Calculated properties

Calculations on monoclinic LaGdCuTiO₆ (Pc) with r2SCAN+U yield a bulk modulus of 153 GPa.

Calculations on the tetragonal Mo₂Tc(114) surface (I4/mmm) with r2SCAN+rVV10 yield a surface energy of 3.43 J/m².

Calculations on tetragonal Sr₂Nd₄Y₂Bi₄O₆Te (I4mm) with r2SCAN meta-GGA yield a width of the clear window above the lowest plasmon of 0.49 eV.

Calculations on orthorhombic Li₂BeGeS₄ (Pna2₁) with HSE06 hybrid DFT yield a theoretical band gap of 3.71 eV.

With r2SCAN+rVV10, we obtain for the triclinic Zn₄In₁₅GaO₄N₁₆(100) surface (P1) a surface energy of 1.37 J/m².

With r2SCAN meta-GGA, we obtain for cubic Li₁₅MgCu₈Sn₈ (F4̄3m) an energy of formation of -0.33 eV per atom.

With the Bethe-Salpeter equation (on r2SCAN's bands), we obtain for triclinic Ca₃YCoHf₅Ti₅SnO₂₈ (P1) a binding energy of the lowest singlet exciton by the Bethe-Salpeter equation of 1.828 eV, a separation of the lowest singlet from the first that isn't dark of 763 meV and a height of the lowest singlet exciton above the lowest triplet of 677.0 meV.

With Boltzmann equation in the hybrid HSE06, we obtain for orthorhombic BeGa₂O₄ (Pnma) a share of the lattice thermal conductivity that is tunnelling between modes at 300 K by the Boltzmann equation in HSE06 of 5.00 %, a ratio of the best direction's lattice thermal conductivity to the worst's at 300 K by the Boltzmann equation in HSE06 of 1.98, a lattice thermal conductivity in HSE06 at 300 K in the worst direction of 6.80 W/(m K), a mean width of the phonons, as a share of their frequency, at 300 K by the Boltzmann equation in HSE06 of 1.60 % and a mean lattice thermal conductivity at 300 K by the Boltzmann equation in HSE06 of 10.22 W/(m K).

With HSE06 hybrid DFT, we obtain for triclinic ScSeS (P1̄) a theoretical band gap of 1.94 eV.

Calculations on tetragonal Li₂YAlS₄ (I4̄2m) with r2SCAN meta-GGA yield a shear modulus of 22.5 GPa and a Young's modulus of 59 GPa.

With the Boltzmann equation for a metal (r2SCAN, scaled by Ziman's formula, with PBEsol's spin-orbit correction), we obtain for KZn2Sb2 (I4/mmm) (spin-orbit: if heavy) a phonon-limited resistivity at 77 K by Ziman's formula in r2SCAN, with any correction for spin-orbit coupling of 7.98 μΩ cm.

Calculations on monoclinic yttrium diselenide (YSe₂) (C2/m) (temperature: 300) with Boltzmann equation in PET-MAD, on a structure that the potential relaxed and DFT didn't yield a mean lattice thermal conductivity at 300 K by the Boltzmann equation in a learned potential of 3.61 W/(m K), a lattice thermal conductivity in its best direction at 300 K by the Boltzmann equation in a learned potential of 4.16 W/(m K), a lattice thermal conductivity in its worst direction at 300 K by the Boltzmann equation in a learned potential of 3.07 W/(m K), a ratio of the best direction's lattice thermal conductivity to the worst's at 300 K by the Boltzmann equation in a learned potential of 1.35, a mean lattice thermal conductivity with one isotope of each element at 300 K by the Boltzmann equation in a learned potential of 3.65 W/(m K) and a mean width of the phonons, as a share of their frequency, at 300 K by the Boltzmann equation in a learned potential of 1.65 %.

With DFT (PBEsol), we obtain for orthorhombic Pd₃S (Cmcm) an energy of formation of -0.27 eV per atom.

Calculations on monoclinic Cu₃GeO₄ (C2/m) (temperature: 300) with Boltzmann equation in r2SCAN (remark: without scattering by spins) yield a mean lattice thermal conductivity at 300 K by the Boltzmann equation in r2SCAN of 25.54 W/(m K), a lattice thermal conductivity in r2SCAN at 300 K in the worst direction of 12.49 W/(m K) and a ratio of the lattice thermal conductivity in r2SCAN at 300 K in the best direction to that in the worst of 2.8.

With HSE06 hybrid DFT, we obtain for NaGa3N3H (P3m1) a theoretical band gap of 2.36 eV.

Calculations on tsumoite (bismuth monotelluride) with r2SCAN+rVV10 yield a volume of 34.9 Å³ per atom. In experiments on it, the volume is 33.89 Å³/atom (diffraction).

Calculations on Th2Pa2SnN4Te (P4/mmm) with r2SCAN meta-GGA yield a bulk modulus of 97 GPa.

With r2SCAN's bands fitted to HSE06's (with spin-orbit coupling), we obtain for monoclinic Ag₂InGaTe₂Se₂ (C2) (temperature: 900, bands: hse06, carriers: holes, doping: 19) a band gap of the bands used, in HSE06 with spin-orbit coupling of 0.95 eV.

With HSE06 hybrid DFT, we obtain for tetragonal Be₃SiAs₂Se₂ (P4̄m2) a least vertical distance from the electrons' band to the next, near its edge, in HSE06, up to 5 eV of 0.44 eV.

With r2SCAN+rVV10, we obtain for Bi4PtTe3 (R3m) a bulk modulus of 47 GPa.

Calculations on orthorhombic SrCuPt₂O₆ (Cmmm) (temperature: 300) with HSE06 hybrid DFT yield a share of the heat-carrying phonons' scattering that is by four-phonon collisions at 300 K by the Boltzmann equation in HSE06 of 6.3 % and a free path beyond which half of the heat is carried at 300 K by the Boltzmann equation in HSE06 of 161.9 nm.

Calculations on Sc2CdC (P4/nmm) with DFT (PBEsol) yield an energy of formation of -0.40 eV per atom.

Calculations on Al5Si3 (Pmma) with r2SCAN meta-GGA yield a volume of 17.6 Å³ per atom.

With HSE06 hybrid DFT, we obtain for tetragonal CdBe₄Te₅ (I4̄m2) a theoretical least direct gap of 2.50 eV.

With r2SCAN+U, we obtain for Ni(ClO4)2 (Pa-3) a largest atomic moment of 1.75 μB, a magnetisation of 0.00 T and a lead of parallel spins over the best other order of -11 meV per magnetic atom.

Calculations on monoclinic Cu₂ZnSiTe₂S₂ (C2) with r2SCANh yield a theoretical least direct gap of 1.77 eV, a theoretical band gap with spin-orbit coupling of 1.68 eV, a density of 5.12 g/cm³ and an energy above competing phases of 45 meV/atom.

With r2SCAN meta-GGA, we obtain for hexagonal Be₄Sn₂O₇ (P6₃mc) a density of 5.32 g/cm³ and a cohesive energy of 5.61 eV/atom.

With HSE06 hybrid DFT, we obtain for SiP (R3m) a least vertical distance from the electrons' band to the next, near its edge, in HSE06, up to 5 eV of 0.83 eV and a limited density-of-states mass of the electrons in HSE06 of 1.21 mₑ.

With r2SCAN meta-GGA, we obtain for tetragonal divanadium nitride (V₂N) (P4₂/mnm) (remark: the magnetic order is undecided) a net moment of 0.00 μB per atom.

With r2SCAN meta-GGA, we obtain for the hexagonal Mg₂In(303̄2) surface (P6̄2m) a surface energy of 0.64 J/m².

Calculations on monoclinic Nd₃Ni₂TaO₉ (P2₁/c) with r2SCAN+U yield an energy of formation of -3.03 eV per atom.

With Ziman's formula (on r2SCAN's electron-phonon coupling, with PBEsol's spin-orbit correction), we obtain for MoRe2B (Cmcm) (spin-orbit: if heavy) a rise of the phonon-limited resistivity with temperature at 300 K in r2SCAN, with any correction for spin-orbit coupling of 0.380 % per K.